Calculated properties

In2Al2NP3 (#38), (001) plane strained biaxially by -1.5% by DFT-PBEsol -> strain energy Es 3.043 meV per atom, mean in-plane stress σ∥ (positive = tensile) -1.665 GPa
ScBi5Ga2O2 (#139) by MACE-MPA-0 (machine-learned potential) -> cell volume per atom 25.3 Å³ per atom
KCN (Pmmn) by DFT-PBEsol -> Γ-point frequency of the computational cell's topmost phonon branch 2098 cm-1
Zr3Al (Pmmn), on the lattice of Zr3Sn by DFT (r2SCAN) (remark: doubtful: the average over energy may be far from the value at the Fermi level itself, and can even change the other way) -> N(E) within ~0.2 eV of EF 0.860 states/eV per atom
Mo2NiSi2 (#127) by WC -> N(E) within ~0.2 eV of EF 0.621 states/eV per atom
KSnFI2 (#11), (001)-plane biaxial strain: +3%, cell clamped out of plane by HSE06+D3(BJ) -> calculated energy gap 3.17 eV
Be2ScWS3O3 (#1) by DFT-PBEsol -> minimum optical phonon frequency ω_min at the Γ point (imaginary modes negative) 92.26 cm-1
TaVMoRu (#216) by DFT-PBEsol -> N(E) within ~0.2 eV of EF 0.513 states/eV per atom, GH 118.8 GPa, E_Hill 309.4 GPa, c11 483.2 GPa, c12 149.3 GPa, c44 94.33 GPa
Fe5Sn (#164) by DFT (r2SCAN) -> formation energy from the elements 0.05 eV per atom
ZrIr2Ga (#123) by DFT (r2SCAN) -> phonon resistivity ρph perpendicular to c at T = 300 K 23.75 μΩ cm, ρph(300 K) along c 5.586 μΩ cm, λe-ph 0.238, 300 K electron mean free path 15.19 nm
ZrNbN2 (Pmma) by DFT (r2SCAN) -> cell volume per atom 11.3 Å³ per atom
SrZrAu2 (#123) by DFT (r2SCAN) -> in-plane ρ0 × λ (⊥ c) 10.43 10⁻¹⁶ Ω m², ρ × λ parallel to the c axis 47.11 10⁻¹⁶ Ω m²
ordered RuGe0.2Si0.8 (#123) by DFT (r2SCAN) -> cell volume per atom 12.6 Å³ per atom
AgCNSe (Pnnm), on the lattice of AgCNS by evGW0@r2SCAN -> calculated energy gap 3.44 eV
c-BN, uniaxially strained by +1% along [001] by DFT-PBEsol -> cell volume per atom 5.9 Å³ per atom [experimental value: unstrained BN (F-43m): volume = 5.91 Å³/atom (diffraction)]
BeInAlSe4 (#82) by DFT (r2SCAN) -> formation energy from the elements -0.88 eV per atom
Ni2In-type MnCoGe, (10-10) plane strained biaxially by +1.6% by hybrid DFT (HSE06) -> N(E) within ~0.2 eV of EF 0.347 states/eV per atom, spin polarization near EF -21.52 %, highest spin magnetic moment among all atomic sites 4.006 μ_B, strain energy Es 4.408 meV per atom, mean in-plane stress σ∥ (positive = tensile) 3.187 GPa [experimental value: MnCoGe (hexagonal Ni2In-type, P63/mmc): ordered moment = 2.4 μB (for Mn, NMR)]
BaLiSn (P63/mmc) by DFT-PBEsol -> calculated energy gap 0.00 eV
2H-Ge, (11-20) plane strained biaxially by +2.4% by optB88-vdW -> minimum optical phonon frequency ω_min at the Γ point (imaginary modes negative) 52.24 cm-1
IrPdCuAl (#216), uniaxially strained by +0.5% along [110] by DFT (r2SCAN) -> mass density 12.10 g/cm^3, ⟨dNN⟩ 2.584 Å, minimum first-shell distance around Cu 2.585 Å, longest center-to-vertex distance in the Cu coordination polyhedron 2.592 Å, mean transverse strain ε_trans -0.161 %
antiperovskite Sr3SnO, (001)-plane biaxial strain: +2.4%, cell clamped out of plane by N12 -> strain energy Es 9.193 meV per atom, mean in-plane stress σ∥ (positive = tensile) 2.396 GPa
ZnB2O4 (#15) by PET-OMat-S (machine-learned potential) -> minimum optical phonon frequency ω_min at the Γ point (imaginary modes negative) 114.4 cm-1
TaRuAs (#216), (111) plane strained biaxially by +3% by hybrid DFT (HSE06) -> calculated min. direct gap 1.181 eV
CuFe2IO6 (#146) by HISS -> calculated min. direct gap 3.292 eV, highest spin magnetic moment among all atomic sites 4.121 μ_B
Hf2Cr3Pt (#166) by PBEsol+DMFT -> largest long-lived d-shell local moment in the paramagnetic state 0.473 μ_B, largest instantaneous d-shell moment m_inst 2.085 μ_B, QP mass enhancement 1.358
Pb4SnS3Se2 (#44), (100) plane strained biaxially by -1% by HSE12s+SOC -> cell volume per atom 27.0 Å³ per atom
IrPt (R-3m), on the lattice of IrRh by HISS+SOC -> calculated energy gap 0.00 eV
BaPtZn (#194), under uniaxial strain of +2% in the [11-20] direction, other dimensions fixed by DFT-PBEsol -> minimum optical phonon frequency ω_min at the Γ point (imaginary modes negative) 46.85 cm-1
ordered BaSrTiSe3.5S0.5 (#1) by WC (remark: doubtful: it includes the strain energy of another functional's geometry) -> formation energy from the elements -1.68 eV per atom
ordered Cd0.25Zn0.75S (#160) by DFT (r2SCAN) (remark: without LO-TO splitting) -> highest optical phonon frequency at Γ 344 cm-1
O1-NiO2, shear strain of +2.4% between the [1-100] and [0001] directions by HSE06+D3 -> minimum optical phonon frequency ω_min at the Γ point (imaginary modes negative) 575.1 cm-1
ordered Zn0.5Cd0.5At2 (#17) by DFT (r2SCAN) -> formation energy from the elements -0.81 eV per atom